Simulation summary

Task: estimate the DFT (LDA) result for zirconium arsenide (Zr₂As) in I4/mmm (at a pressure of 4 GPa).
Answer: cell volume per atom 18.2 A^3/atom

Q: What does DFT-PBEsol give for ordered In₀.₂Ga₀.₈N in R3m?
A: The cell volume per atom is 12.2 A^3/atom.

Q: What does HISS give for BaSrCu in I4mm?
A: The cell volume per atom is 39.8 A^3/atom.

Q: What does DFT (r2SCAN) give for titanium aluminum carbide (TiAlC₂) in P4/mmm?
A: The cell volume per atom is 10.0 A^3/atom.

Q: What does hybrid DFT (HSE06) give for beryllium mercury sulfide (BeHg₃S₄) in I4̄2m (+0.5% biaxial strain parallel to (001))?
A: The cell volume per atom is 22.4 A^3/atom.

Q: What does hybrid DFT (HSE06) give for CaCu2Zn2B in P4/mmm?
A: The cell volume per atom is 15.4 A^3/atom.

Task: estimate the DFT (r2SCAN) result for intermetallic Ag₃Ga in Pm3̄m.
Answer: cell volume per atom 16.9 A^3/atom

Q: What does AM05 give for VCoGe in P63/mmc (-0.8% biaxial strain in the (0001) plane)?
A: The cell volume per atom is 12.0 A^3/atom.

Q: What does hybrid DFT (HSE06) give for Rb2CaMgF6 in Fm-3m (at 1.5 GPa)?
A: The cell volume per atom is 15.2 A^3/atom.

Task: estimate the PET-OMat-S (machine-learned potential) result for intermetallic Mn₄TlAl in Cmmm.
Answer: cell volume per atom 13.4 A^3/atom

Q: What does DFT (r2SCAN) give for MgCd₅S₂Te₄ in P3m1 (at a pressure of 6 GPa)?
A: The cell volume per atom is 28.3 A^3/atom.

Q: What does DFT (LDA) give for Sb₂AsS₂ in C2/m (at a pressure of 1 GPa)?
A: The cell volume per atom is 22.4 A^3/atom.
Measurements on Sb2AsS2 (C2/m) at ambient pressure find a volume of 24.04 Å³/atom (diffraction).

Q: What does DFT-PBEsol give for AlB₂PAs₂ in Imm2 (at a pressure of 5 GPa)?
A: The cell volume per atom is 15.1 A^3/atom.

Q: What does DFT-PBEsol give for indium gallium aluminum nitride (InGaAl₂N₄) in I4̄2m?
A: The cell volume per atom is 11.8 A^3/atom.

Q: What does rev-vdW-DF2 give for Ag₂HgGeTe₄ in I4̄2m (+0.5% biaxial strain parallel to (100))?
A: The cell volume per atom is 33.8 A^3/atom.

Q: What does TM give for aluminum niobium oxide (AlNbO₄) in Cmmm?
A: The cell volume per atom is 10.3 A^3/atom.

Task: estimate the rSCAN result for SrZrO2Se in P4mm.
Answer: cell volume per atom 19.5 A^3/atom

Task: estimate the DFT-PBEsol result for SiGeN₂O in P1 (+0.75% biaxial strain parallel to (001)).
Answer: cell volume per atom 12.4 A^3/atom

Task: estimate the DFT-PBEsol result for Zr4AgGa in I422.
Answer: cell volume per atom 20.1 A^3/atom

Task: estimate the HSE06+D3(BJ) result for Hf₂TaSe₄Te₂ in P3m1 (+1% [11̄00] uniaxial strain).
Answer: cell volume per atom 24.0 A^3/atom

Q: What does SevenNet-l3i5 (machine-learned potential) give for ordered Ga₀.₅Al₀.₅P in R3m (at a pressure of 6 GPa)?
A: The cell volume per atom is 19.5 A^3/atom.

Task: estimate the vdW-DF3-opt2 result for ordered InP₀.₇₅As₀.₂₅ in P3m1 (+0.8% [0001] uniaxial strain).
Answer: cell volume per atom 26.8 A^3/atom

Task: estimate the DFT (r2SCAN) result for Mg4SSe3 in Pm-3m.
Answer: cell volume per atom 19.7 A^3/atom

Task: estimate the MACE-MPA-0 (machine-learned potential) result for In3GaN4 in P-43m.
Answer: cell volume per atom 14.9 A^3/atom